Volume, by material and method

ZnFe2O4 (Fd-3m)
- calculated, PBEsol: 9.37 Å³/atom
- experiment: 10.74 Å³/atom (diffraction)

MnP-type ZrTe
- calculated, LDA: 23.5 Å³/atom
- calculated, PET-OMAD-S (machine-learned potential): 23.83 Å³/atom
- calculated, r2SCAN+SOC: 24.78 Å³/atom
- calculated, r²SCAN: 24.78 Å³/atom
- calculated, optB88-vdW: 25.33 Å³/atom
- calculated, HSE06: 24.23 Å³/atom
- calculated, PBEsol: 23.73 Å³/atom
- calculated, vdW-DF-cx: 24.38 Å³/atom
- experiment: 24.20 Å³/atom (293 K, diffraction)

GdCoGa (Pnma)
- calculated, r²SCAN: 18.41 Å³/atom
- experiment: 18.45 Å³/atom (diffraction)

YbPt (Pnma)
- calculated, r²SCAN: 21.72 Å³/atom
- experiment: 20.63 Å³/atom (diffraction)

K2W2O7 (P21/c)
- calculated, r2SCANh: 14.49 Å³/atom
- calculated, HSE06: 14.84 Å³/atom
- calculated, r²SCAN: 14.57 Å³/atom
- calculated, LDA: 13.73 Å³/atom
- calculated, PBEsol: 14.57 Å³/atom
- experiment: 14.36 Å³/atom (diffraction)

BaGe2P2 (P42mc)
- calculated, r²SCAN: 25.05 Å³/atom
- calculated, PBE: 25.51 Å³/atom
- calculated, r2SCAN+rVV10: 24.69 Å³/atom
- calculated, the learned potential PET-MAD, at its own relaxed structure and not DFT's: 25.07 Å³/atom
- experiment: 24.66 Å³/atom (diffraction)

Nd7VO4Se8 (Pbam)
- calculated, r²SCAN: 22.92 Å³/atom
- experiment: 22.28 Å³/atom (diffraction)

C26H12S8 (P-1)
- calculated, rVV10: 12.56 Å³/atom
- calculated, SevenNet-l3i5+D3(BJ) (machine-learned potential): 12.71 Å³/atom
- calculated, PET-MAD-S 1.6+D3(BJ) (machine-learned potential): 12.82 Å³/atom
- experiment: 12.85 Å³/atom (113 K, diffraction)